Computed values

Within DFT (PBEsol), Sn6S2PoTe3 [C2/m] is found to have an atomic volume of 28.8 Å³ per atom.
Within hybrid DFT (HSE06), TiNb4 [C2/m] is found to have a density of electronic states g(E) within roughly 0.2 eV on either side of the Fermi level of 1.026 states/eV per atom.
Ba2YNbO6 [Fm-3m] (+0.5% uniaxial strain along [111]) was studied in HSE06@PBE, where its computed electronic band gap equals 4.89 eV. As measured, unstrained Ba2YNbO6 (Fm-3m) has a band gap of 3.8 eV (powder, diffuse reflectance).
Within PET-OMat-S (machine-learned potential), Zr4PdSi4 [C2/m] is found to have a lowest q = 0 optical phonon frequency ν_opt (minus sign if imaginary) of 115.0 cm⁻¹.
Within TASK, beta-GaSe [P63/mmc] is found to have a lowest photon energy hν with α ≥ 10 μm⁻¹ of 3.856 eV, a R at 589 nm of 19.91 %, a n(589 nm) of 2.612, an optical constant k at λ = 589 nm of 0.000, a n(193 nm) of 1.834 and an optical constant k at λ = 193 nm of 1.865. In the lab, GaSe (phase not stated) shows a refractive index of 2.6 (mid-infrared).
NbMo3Se7Te [P3m1] (+2% biaxial strain in the (0001) plane, other dimensions held) was studied in r²SCAN+D3(BJ) (remark: doubtful: the average over energy may be far from the value at the Fermi level itself, and can even change the other way), where its density of electronic states g(E) within roughly 0.4 eV on either side of the Fermi level equals 0.240 states/eV per atom.
Within DFT (r2SCAN), ZrV2SiC4 [P3m1] is found to have a formation enthalpy of -0.12 eV per atom.
Within DFT (r2SCAN), SnPtS4 [P-4m2] is found to have an atomic volume of 22.1 Å³ per atom.
Within DFT (r2SCAN), InGa3Al3As7 [R3m] (-0.75% biaxial strain in the (0001) plane) is found to have a me* of 0.08 m0.
ordered Hf0.8Zr0.2Fe [P4/mmm] was studied in DFT (PBEsol), where its lowest q = 0 optical phonon frequency ν_opt (minus sign if imaginary) equals 44.99 cm⁻¹.
BaSr2Sc4O9 [R-3m] was studied in MACE-MPA-0 (machine-learned potential) (remark: without LO-TO splitting), where its highest phonon wavenumber at q = 0 (without LO–TO splitting) equals 720 cm⁻¹.
Within DFT-LDA, B3Sb2As [P3m1] is found to have a me* of 0.31 m0.
Within DFT (r2SCAN), CuGaSe2 [P42/m] is found to have a lowest photon energy hν with α ≥ 10 μm⁻¹ of 2.749 eV, a R at 589 nm of 20.78 %, a n(589 nm) of 2.675, an optical constant k at λ = 589 nm of 0.000, a n(193 nm) of 2.271 and an optical constant k at λ = 193 nm of 1.755. When CuGaSe2 (I-42d) is measured, the refractive index is 2.74 (single crystal, at 2480 nm, at 0.5 eV).
parkerite-type Pd3Bi2Se2 (-1.5% uniaxial strain along [001]) was studied in DFT (r2SCAN), where its atomic volume equals 22.3 Å³ per atom.
Within DFT (PBEsol), NaSbS2 [C2/m] (remark: doubtful: the gap is so narrow that the bands may be inverted) is found to have a me* of 0.05 m0.
Within optB88-vdW, Ba3Mg2Cu2As4 [P-3m1] (remark: doubtful: the gap is so narrow that the bands may be inverted) is found to have a me* of 0.63 m0.
Within DFT (PBEsol), Ag2CoSnS4 [I-4] is found to have an atomic volume of 21.4 Å³ per atom.
TiMoPtSi3 [Amm2] was studied in DFT (PBEsol), where its density equals 8.198 g/cm3, its average nearest-neighbor distance ⟨dNN⟩ equals 2.522 Å, its lattice parameter a equals 3.273 Å, its b equals 4.029 Å, its c-axis lattice parameter equals 13.00 Å and its average of the 6 shortest interatomic distances from the Pt site equals 2.551 Å.
Within HSE12s, Hf2VS6 [R-3] (at 3 GPa) is found to have a computed electronic band gap of 0.00 eV.
Within evGW0@r²SCAN, SnCdSe2 [P3m1] is found to have a computed direct band gap of 1.322 eV.
RhCu5 [P4/mmm] was studied in PET-OMat-S (machine-learned potential), where its formation enthalpy equals 0.04 eV per atom.
BaYSi4 [P6/mmm] was studied in DFT (r2SCAN), where its density of electronic states g(E) within roughly 0.4 eV on either side of the Fermi level equals 0.446 states/eV per atom.
Within DFT (r2SCAN), CuAlSiTe4 [I-4] (-1% biaxial strain in the (001) plane) is found to have an atomic volume of 29.5 Å³ per atom.
Within DFT-LDA, C2H7N3S2 [P-1] (remark: doubtful: it includes the strain energy of another functional's geometry) is found to have a formation enthalpy of -0.18 eV per atom.